DFT results

r2SCAN predicts that RhAl4F15 (R-3c, rhombohedral) has a magnetic moment of 0.00 μB/atom.

r2SCAN gives the (110) facet of Al4Mg2B2O11 (C2/c, monoclinic) a specific surface energy of 1.33 J/m^2.

When FeAsO4 (P21/c) is measured, the ordered moment is 4.01 μB (for Fe, 4.2 K, time-of-flight neutron powder diffraction). r²SCAN+U gives FeAsO4 (P3121) a largest atomic magnetic moment of 3.84 μB, a magnetic polarization J of 0.00 T and an energy of the lowest non-ferromagnetic order relative to the ferromagnetic state of -14 meV per magnetic atom.

r2SCAN gives the (11-1) facet of Eu3B2O6 (C2/c, monoclinic) a specific surface energy of 0.76 J/m^2.

r2SCAN gives Va_S (q = 0) in Sr2Ba2NaSiS4 (I-4, tetragonal) (in the sulfur-rich limit) an energy of formation of 5.05 eV.

r2SCAN gives the (116) surface of ErPt5Ga2 (I4/mmm) a workfunction of 4.74 eV.

In the lab, In2O3 (Ia-3) shows a cohesive energy of 4.49 eV per atom. In the lab, In2O3 (cubic, Ia-3) shows a density of 7.18 g/cm³ (298 K). r2SCAN gives In2O3 (C2/m, monoclinic) a crystallographic density Dx of 6.99 g/cm³ and a cohesive energy of 4.43 eV atom⁻¹.

r2SCAN predicts that the (132) facet of SnHfAl2Mg2Na6O12 (C2, monoclinic) has a specific surface energy of 0.88 J/m^2.

HSE06 gives Al4Zn3O9 (R3m, rhombohedral) a volume per atom of 10.0 Å^3/atom.

r²SCAN+rVV10 gives TcBTeO8 (C222_1, orthorhombic) a magnetic moment of 0.00 μB/atom.

r²SCANh gives In2C3N6 (P312, trigonal) a magnetic moment of 0.00 μB/atom.

r2SCAN predicts that the (211) facet of MoTl4O5 (P2_13, cubic) (remark: perhaps lowered by a distortion) has a specific surface energy of 0.14 J/m^2.